First-principles data

MoO3-II (P21/m) by r2SCAN+rVV10 -> a 3.906 Å, b 3.677 Å, unit-cell edge length c 7.078 Å, β (conventional cell) 103.5 °; vs measured: a = 3.954, b = 3.687, c = 7.095 Å (on the paper's own axes)
SbGaSe2Te (R3m), sheet, 1 layer by DFT-PBE (remark: doubtful: it includes the strain energy of another functional's geometry) -> cleaving energy -0.02 J/m2
monoclinic ordered Al₀.₅In₀.₅GaZnO₄ (C2/m) by DFT-PBEsol -> total (electronic + ionic) dielectric constant 11.1
rhombohedral Br₃Cr, two-dimensional structure, 1-layer by DFT (LDA) -> cleaving energy 0.24 J/m2
tetragonal CaH₂ (P4₂/mnm) by DFT-PBEsol -> elastic constant C11 -179.8 GPa, elastic constant C12 245.7 GPa, elastic constant C13 26.35 GPa, elastic constant C33 94.35 GPa, elastic constant C44 21.51 GPa
tetragonal ordered Si₁.₅Ge₀.₅C (I4̄m2), P incorporated on the Ge sublattice, 1/5 substitution by DFT (r2SCAN) -> energy of substitution -1.04 eV
Si2N2O (Cmc21), neutral Si vacancy, 30-atom cell by DFT (r2SCAN) -> M_tot per cell 4 μB, largest single-site spin moment (m_max) 0.642 μB
tetragonal CSi (I4̄m2), B incorporated on the Si sublattice, +1% equibiaxial strain parallel to (001), B doping level 3.7% by TPSS -> theoretical widest band gap in the vicinity of the Fermi level 1.048 eV, theoretical electronic gap between occupied and empty levels 0.000 eV; vs measured: undoped CSi (4H, P63mc): band gap 3.26 eV (below 5 K)
monoclinic ordered Al₀.₂₅In₀.₂₅Ga₀.₅Sb (Pm) by DFT-PBE (remark: doubtful) -> isotropic shear modulus μ (Hill approximation) 23.40 GPa, VRH Young's modulus 59.40 GPa, VRH Poisson's ratio 0.269, empirically predicted hardness HV 3.534 GPa, polycrystalline P-wave velocity 3.833 km/s, transverse acoustic velocity vT in polycrystalline form 2.155 km/s
monoclinic Al₁₁La₃ (C2/m) by DFT (r2SCAN) -> density of states within about 0.4 eV of the Fermi energy 0.342 states/eV per atom
triclinic Bi₃SbSeTe₅ (P1), Ge incorporated on the Sb sublattice, 1/4 substitution by PET-OMAD-S (machine-learned potential) (remark: doubtful: it includes the strain energy of another functional's geometry) -> energy of substitution 0.09 eV
Ge2BiSbTe5 (Cm), neutral F interstitial, 36-atom cell, from the pure elements by DFT (r2SCAN) (remark: doubtful: it includes the strain energy of another functional's geometry) -> formation energy -1.36 eV
Mg6S3Te2Se (P31m), (10-10) surface, 6.4 Å film by PBEsol+D3(BJ) (remark: doubtful: it includes the strain energy of another functional's geometry) -> surface energy per unit area 0.62 J/m2
(112̄0) hexagonal CoRh surface (P6̄m2), 5.3 Å thick film by DFT-PBEsol (remark: doubtful: it includes the strain energy of another functional's geometry) -> surface energy per unit area 2.97 J/m2
tetragonal ordered ZnSe₀.₅Te₀.₅ (P4̄m2) by DFT-PBEsol -> theoretical bandgap 0.91 eV; vs measured: ZnSe0.5Te0.5 (alloy, F-43m): band gap 2.12 eV
(110) chalcopyrite As₂BeSi surface, 3.8 Å thick film by WC -> electron affinity 4.36 eV
trigonal ordered In₀.₅Ga₀.₅Se (P3̄m1), Si incorporated on the Ga sublattice, biaxial ε∥ = -1.2% on (0001), doping level 1/8 by PBE+D3(BJ) -> a 3.847 Å, unit-cell edge length c 16.46 Å, doped-site bond distance d_avg, averaged over the 4 nearest neighbours 2.448 Å, change in cell volume per atom -0.728 %
rhombohedral GaInLi₃ (R3m), neutral Li-on-In antisite defect, 35-site supercell by PW91 -> density of states within about 0.4 eV of the Fermi energy 0.223 states/eV per atom
monoclinic Cu₆Zn (C2/m) by DFT-PBEsol -> density of states within about 0.2 eV of the Fermi energy 0.294 states/eV per atom
Pb2SeS (P4/mmm) by DFT-PBE -> Debye temperature from elastic constants 207.1 K
orthorhombic Br₂K₂ORb₂ (Imm2), Ba incorporated on the K sublattice (6-fold site), dopant: Ba, 25% by WC -> theoretical widest band gap in the vicinity of the Fermi level 0.793 eV, theoretical electronic gap between occupied and empty levels 0.000 eV
orthorhombic ordered Ba₀.₅Sr₁.₅S₃ (Imm2) by PET-OMat-S+D3(BJ) (machine-learned potential) -> cell volume per atom 25.6 A^3/atom
alpha-NaFeO2-type BiKS₂ by DFT-PBEsol -> theoretical bandgap 1.38 eV; vs measured: band gap 1.55 eV (powder, diffuse reflectance)
rhombohedral ordered SnSe₀.₂₅S₁.₇₅ (R3m) by DFT-PBEsol -> electron effective mass 0.39 mₑ